We ran HSE12 on Mn3NP in Cmcm, orthorhombic (non-spin-polarized) and found that its average volume per atom is 9.5 Å3/atom.
We ran PET-OMat-S (machine-learned potential) on FeNi4Cu2 in C2/m and found that its average volume per atom is 11.2 Å3/atom.
When BaLaPt in P4/nmm is calculated with LDA, the average volume per atom is 31.9 Å3/atom.
When C6Cl2N4S2 (P21/c) at ambient pressure is measured, the volume is 15.53 Å³/atom (293 K, diffraction). When C6Cl2N4S2 in P2_1/c, monoclinic (under an applied pressure of 4 GPa) is calculated with rVV10, the average volume per atom is 13.2 Å3/atom.
We ran PBEsol on Cu5Cr in Cmmm, orthorhombic and found that its average volume per atom is 11.8 Å3/atom.
When CdAu3Mn in P2_1/m, monoclinic is calculated with SevenNet-0 (machine-learned potential), the average volume per atom is 18.1 Å3/atom.
When Ga4Rh4La3 in Immm, orthorhombic is calculated with PBEsol, the average volume per atom is 20.3 Å3/atom.
We ran PET-OMAD-S (machine-learned potential) on CuGe2Bi3 in Cc, monoclinic (under an applied pressure of 1 GPa) and found that its average volume per atom is 29.8 Å3/atom.
When Cu3HfZr2 in P4/mmm, tetragonal is calculated with HSE06, the average volume per atom is 17.3 Å3/atom.
When AlIn6Sb7 in R3m, rhombohedral (ε_[0001] = +2%, uniaxial) is calculated with PBEsol+D3, the average volume per atom is 34.0 Å3/atom.
When Co6Hf4Mg3Ca in Pm, monoclinic is calculated with PBEsol, the average volume per atom is 16.1 Å3/atom.
We ran r2SCAN on Ti3ZnLi2O8 in P2_13, cubic (+1.6% (001) biaxial strain) and found that its average volume per atom is 10.5 Å3/atom.
When PtNb5 in C2/m, monoclinic is calculated with PET-OMat-S (machine-learned potential), the average volume per atom is 17.8 Å3/atom.
When AlZn2 in Immm, orthorhombic is calculated with SevenNet-l3i5 (machine-learned potential) (remark: doubtful: it relaxed to a cell whose proportions differ from the given one's by over 8%), the average volume per atom is 16.0 Å3/atom.
When Hf2SiPTe2 in P-4m2, tetragonal is calculated with optB88-vdW, the average volume per atom is 23.0 Å3/atom.
When Zr2Pd2InBi in I-42d is calculated with PBEsol, the average volume per atom is 21.6 Å3/atom.